Computed values

Within r2SCAN meta-GGA, MgIrGa (space group No. 187) is found to have a volume of 15.8 Å³ per atom.
Sr2PtAu3Al4 (space group P-4m2) was studied in r2SCAN meta-GGA, where its volume equals 20.9 Å³ per atom.
Li₂ScNpTe₄ (space group No. 10) was studied in r2SCAN+rVV10, where its volume equals 27.9 Å³ per atom.
Within r2SCAN meta-GGA, ScTiNiSi2 (space group C2/m) is found to have a volume of 14.9 Å³ per atom.
Within r2SCAN meta-GGA, Pd₄CuGa (space group No. 65) is found to have a volume of 14.1 Å³ per atom.
Within r2SCAN meta-GGA, ZnGa₁₂Al₇ (space group No. 148) is found to have a volume of 17.8 Å³ per atom.
ScIr3Al2 (space group P4/mmm) was studied in r2SCAN meta-GGA, where its volume equals 14.4 Å³ per atom.
Within r2SCAN meta-GGA, ScPd14In (space group P4/mmm) is found to have a volume of 15.4 Å³ per atom.
Within r2SCAN+rVV10, La₂SiTe (space group No. 166) is found to have a volume of 32.4 Å³ per atom.
Within r2SCAN+rVV10, Cs₃Nb₂S₁₁ (space group No. 14) is found to have a volume of 29.1 Å³ per atom. Measurements on it find a volume of 29.50 Å³/atom (diffraction).
Within r2SCAN meta-GGA, Y₄ZnIn (space group No. 123) is found to have a volume of 27.8 Å³ per atom.
Within r2SCAN+rVV10, Rb₃TlAt₄ (space group No. 139) is found to have a volume of 49.9 Å³ per atom.
Within r2SCAN+rVV10, Rb3Ce2AcTe6 (space group C2/m) is found to have a volume of 40.8 Å³ per atom.
Within r2SCAN meta-GGA, NaS₃ (sodium hexasulfide) (space group No. 14) is found to have a volume of 24.4 Å³ per atom.
CoIr (space group No. 62) was studied in r2SCAN meta-GGA, where its volume equals 12.6 Å³ per atom.
LaSc₂ (space group No. 164) was studied in r2SCAN meta-GGA, where its volume equals 28.6 Å³ per atom.